A sheet of MoVS4 (+1.6% uniaxial strain in its plane, at right angles to a shortest lattice vector, other dimensions held) was studied in DFT (PBEsol), where its theoretical bandgap equals 0.00 eV.

Ga4Te2SeS (P3m1) was studied in PBEsol+D3(BJ), where its orientationally averaged effective hole mass (harmonic average) equals 0.193 mₑ.

tetragonal ordered Hf₀.₅Ti₀.₅C (No. 123) was studied in DFT (PBEsol), where its lowest ω_opt(Γ) (< 0 if imaginary) equals 226.9 1/cm.

trigonal Hf₂ZrO₆ (No. 164) was studied in HSE06@PBE, where its theoretical bandgap equals 5.53 eV.

Within DFT (PBE), tetragonal ordered Hf₀.₅Ti₀.₅N (No. 123) is found to have a bulk modulus B of 269 GPa.

monoclinic SnZnSeTe (No. 6) was studied in r2SCAN meta-GGA (remark: doubtful: the gap is so narrow that the bands may be crossed or inverted), where its theoretical direct band gap equals 0.133 eV.

In experiments on KTaO3 (Pm-3m), the band gap is 3.5 eV (powder, diffuse reflectance). KTaO3 (Pm-3m) was studied in HSE06 hybrid DFT, where its theoretical bandgap equals 3.52 eV.

InAl2P2As (I-4m2) was studied in PET-OMat-S (machine-learned potential), where its C44 equals 49.79 GPa.

orthorhombic ordered Ta₀.₁₂₅Nb₀.₈₇₅N (No. 42) was studied in PET-MAD-S 1.6 (machine-learned potential), where its polycrystalline shear modulus in the Voigt-Reuss-Hill approximation equals 201.5 GPa and its polycrystalline Young's modulus (Hill) equals 481.9 GPa.

Within DFT-LDA, trigonal ordered Hf₀.₅Zr₀.₅S₂ (No. 164) (+3% biaxial strain in the (0001) plane) is found to have a lowest ω_opt(Γ) (< 0 if imaginary) of 31.30 1/cm.

Within PBE+U, tetragonal Ca₃CoO₄F (No. 140) is found to have a magnetic moment of 0.00 μB per atom.

Within DFT (PBEsol), rhombohedral NaLiNb₂O₆ (No. 155) (remark: doubtful) is found to have an electron effective mass m* of 0.58 mₑ.